DFT results

At the GFN1-xTB (tight binding) level, hexagonal ordered Si$_{0.5}$Ge$_{0.25}$Sn$_{0.25}$ (space group P$\bar{6}$m2, hexagonal) shows an atomic volume of 24.6 A^3/atom. At the DFT-r2SCAN level, monoclinic B3 Co4 (space group C2/c, monoclinic) shows a D(E) averaged from about 0.4 eV below to about 0.4 eV above E$_{F}$ of 0.755 states/eV per atom, a spin polarisation in the vicinity of the Fermi level of -53.14 % and a maximum local spin moment of 1.073 Bohr magnetons. According to DFT-PBE, rhombohedral Ga1 Zn5 (space group R32, rhombohedral) has a heat of formation of 0.04 eV/atom. According to DFT-PBEsol, hexagonal ordered Ta$_{0.5}$Nb$_{0.5}$Co$_{2}$ (space group P$\bar{6}$m2, hexagonal) (biaxial ε$_{∥}$ = -2.4%, (0001) plane) has an atomic volume of 11.9 A^3/atom. At the DFT-r2SCAN level, a sheet of ZrSnS4 (+2.4% uniaxial strain in its plane, at right angles to a shortest lattice vector) shows an E(ε) − E(0) of 4.101 meV atom⁻¹ and a uniaxial stress (tension positive) of 1.415 N/m. At the DFT (LDA) level, monoclinic Nb2 S5 (space group P2/m, monoclinic) (remark: doubtful: it includes the strain energy of another functional's geometry) shows a relative energy vs. the C2/m polymorph of -31.99 meV atom⁻¹. At the DFT-PBEsol level, rhombohedral ordered Mg$_{0.5}$Zn$_{0.5}$O (space group R3m, rhombohedral) (at p = 4 GPa) shows a calculated band gap of 1.45 eV. When Mg0.5Zn0.5O (alloy) is measured, the band gap is 4.5 eV (film, metastable solid solution). According to PET-OMAD-S (machine-learned potential), dhcp copper (remark: without LO-TO splitting) has an ω$_{max}$(Γ) of 256 cm⁻¹. According to DFT-PBE, tetragonal ordered Ta$_{0.5}$Nb$_{0.5}$O$_{2}$ (space group P$\bar{4}$2$_{1}$m, tetragonal) (strained +0.75% in shear between [001] and [100]) has a mean nearest-neighbor separation of 2.027 Å, a shortest Ta nearest-neighbour distance of 2.025 Å and a longest Ta bond length in the first coordination shell of 2.071 Å. At the DFT-PBE level, orthorhombic S1 Se2 Sn3 (space group Immm, orthorhombic) shows an atomic volume of 26.9 A^3/atom. At the DFT-HSE06 level, cubic Ge1 Ti1 (space group F$\bar{4}$3m, cubic) (remark: doubtful: the step to a band edge, which was taken from another method's bands, may not hold here) shows a calculated smallest valence-to-conduction band gap at the same k-point of 0.654 eV. According to rev-vdW-DF2, GeBi3SbTe7 (space group P3m1) (-4.5% biaxial strain in the (0001) plane) (remark: doubtful: the gap is so narrow that the bands may be crossed or inverted) has a calculated band gap of 0.03 eV. According to HSEsol, orthorhombic Cu1 In1 S1 Se1 (space group Pmm2, orthorhombic) has a calculated band gap of 0.85 eV. Experiment gives Cu1 In1 S1 Se1 (alloy, I-42d) a band gap of 1.2 eV. According to DFT-r2SCAN, Ge4Se3S (space group Pc) has an average electron effective mass of 0.24 mₑ. According to DFT-PBE, hexagonal titanium aluminide (space group P$\bar{6}$m2, hexagonal) (biaxial ε$_{∥}$ = -1.6%, (11$\bar{2}$0) plane) has a lowest optical-branch frequency at the BZ center (negative for an imaginary mode) of 169.8 cm⁻¹. At the DFT-r2SCAN level, trigonal Te (space group P3221) shows a calculated band gap of 0.52 eV. Measurements on it find a band gap of 0.33 eV. According to PET-OMAD-S (machine-learned potential), Sc2Ga2AlN5 (space group I-4m2) (remark: without LO-TO splitting) has an ω$_{max}$(Γ) of 722 cm⁻¹. According to DFT-PBEsol, Ti3Al3C5 (space group P63/mmc) (on the lattice of Hf3Al3C5) has a calculated band gap of 0.00 eV. At the PET-OMat-S (machine-learned potential) level, monoclinic Mg1 O6 Sn2 Zn1 (space group Cm, monoclinic) shows an atomic volume of 14.4 A^3/atom. At the DFT-r2SCAN level, cubic silver metaphosphate (space group Fd$\bar{3}$m, cubic) shows an average electron effective mass of 0.32 mₑ. At the LAK level, rhombohedral Cd3 Pb1 (space group R$\bar{3}$m, rhombohedral) shows an atomic volume of 27.9 A^3/atom. At the PET-OMat-S (machine-learned potential) level, hexagonal N5 Ta4 W1 (space group P$\bar{6}$m2, hexagonal) (uniaxial [0001] strain of +1%) shows an E(ε) − E(0) of 2.040 meV atom⁻¹ and an applied uniaxial stress (σ > 0 for tension) of 5.934 GPa. According to DFT-PBE, rhombohedral B1 Br1 N2 Sr2 (space group R$\bar{3}$m, rhombohedral) (biaxial ε$_{∥}$ = -3%, (0001) plane) (remark: doubtful) has a hole eff. mass (directional harmonic avg.) of 3.182 mₑ. At the PET-MAD-S 1.6 (machine-learned potential) level, Ba2SbI (space group P4/mmm) shows an elastic constant C$_{44}$ of 8.20 GPa, a ν$_{H}$ of 0.272, a polycrystalline P-wave velocity of 3.138 km/s, an aggregate shear-wave velocity V$_{S}$ of 1.756 km/s and a θ$_{D}$ from the mean sound velocity of 164.7 K. At the PET-OMAD-S (machine-learned potential) level, monoclinic Ga3 In5 P3 Sb5 (space group Pm, monoclinic) (biaxial ε$_{∥}$ = +1.2%, (100) plane) shows an E(ε) − E(0) of 2.033 meV atom⁻¹ and a mean in-plane stress (negative in compression) of 0.931 GPa. At the PET-OMat-S+D3(BJ) (machine-learned potential) level, trigonal Se1 Te2 Zn3 (space group P3m1, trigonal) shows an elastic constant C$_{44}$ of 19.71 GPa, a ν$_{H}$ of 0.311, a polycrystalline P-wave velocity of 3.842 km/s, an aggregate shear-wave velocity V$_{S}$ of 2.013 km/s and a θ$_{D}$ from the mean sound velocity of 225.3 K. At the DFT-r2SCAN level, layered LiRhO2 (space group R-3m) shows a calculated band gap of 1.86 eV. According to DFT-PBE, tetragonal In1 N4 Sc2 Y1 (space group P4mm, tetragonal) has an average electron effective mass of 0.27 mₑ. At the LAK level, Sr2Co2O5 (space group P4/mmm) shows a magnetic moment of 0.65 Bohr magnetons per atom. According to PBE0@PBE, orthorhombic carbon dioxide (space group C222$_{1}$, orthorhombic) has a calculated smallest valence-to-conduction band gap at the same k-point of 10.21 eV. According to DFT (LDA), hexagonal Al1 Ga1 In2 S6 (space group P$\bar{6}$m2, hexagonal) has a hole eff. mass (directional harmonic avg.) of 0.776 mₑ. According to DFT-PBE, tetragonal Ba1 Ca1 O6 Ti2 (space group P4/mmm, tetragonal) (uniaxial [100] strain of +2.25%) has a calculated smallest valence-to-conduction band gap at the same k-point of 2.031 eV.